First-principles data

chalcopyrite-type LiPN<sub>2</sub>
functional: GGA-PBE
unit cell dimension a: 4.560 Å
lattice constant c: 7.322 Å
calculated density: 2.876 g/cm³
mean nearest-neighbor separation: 1.765 Å
distance from phosphorus to the closest atom in its first coordination shell: 1.653 Å
first-shell P bond distance (max.): 1.653 Å
measured: a = 4.575, c = 7.118 Å

SnSSe (P-3m1, no. 164)
functional: rev-vdW-DF2
compression modulus: 33 GPa

Zn<sub>2</sub>CdMgO<sub>4</sub> (R3m, no. 160)
functional: GGA-PBEsol
electron effective mass: 0.15 m0

SnGe (F-43m)
functional: GGA-PBE
Voigt–Reuss–Hill shear modulus: 29.36 GPa
Young's modulus (Voigt–Reuss–Hill average): 72.13 GPa
single-crystal elastic constant C11: 73.25 GPa
single-crystal elastic constant C12: 29.80 GPa
single-crystal elastic constant C44: 35.92 GPa

AlInSb<sub>2</sub> (R3m, no. 160), +6.75% shear strain between [1-100] and [0001]
functional: GGA-PBE
lowest optical-branch frequency at the BZ center (negative for an imaginary mode): 38.99 1/cm

Al<sub>4</sub>SbAs<sub>3</sub> (P-43m, no. 215), -0.75% biaxial strain in the (001) plane
functional: HSE06@PBE
computed band gap E<sub>g</sub>: 1.31 eV

WC (Fm-3m), -1.5% biaxial strain in the (110) plane
functional: rev-vdW-DF2
remark: without LO-TO splitting
highest Γ-point phonon frequency: 471 1/cm

TaMoS4 (P-6m2), +2% biaxial strain in the (0001) plane, other dimensions held
functional: PBE+D3(BJ)
mean nearest-neighbor separation: 2.449 Å
distance from tantalum to the closest atom in its first coordination shell: 2.465 Å
first-shell Ta bond distance (max.): 2.465 Å

ZrGe<sub>2</sub>SiO<sub>8</sub> (C2, no. 5), -3% biaxial strain in the (001) plane
functional: GGA-PBEsol
unit cell dimension a: 7.183 Å
unit cell dimension b: 7.127 Å
lattice constant c: 7.453 Å
calculated density: 3.417 g/cm³
mean nearest-neighbor separation: 1.715 Å
distance from germanium to the closest atom in its first coordination shell: 1.737 Å

MoWO<sub>5</sub> (I4mm, no. 107)
functional: r²SCAN
E<sub>f</sub>: -1.99 eV per atom

CdZn2S2Se (I-4m2), +2% uniaxial strain along [100]
functional: optB88-vdW
elastic strain energy: 1.863 meV atom⁻¹
applied uniaxial stress (σ > 0 for tension): 1.258 GPa

tetragonal PdBi<sub>2</sub>
functional: MACE-MPA-0 (machine-learned potential)
average volume per atom: 25.5 Å^3/atom
measured: volume 24.46 Å³/atom (diffraction)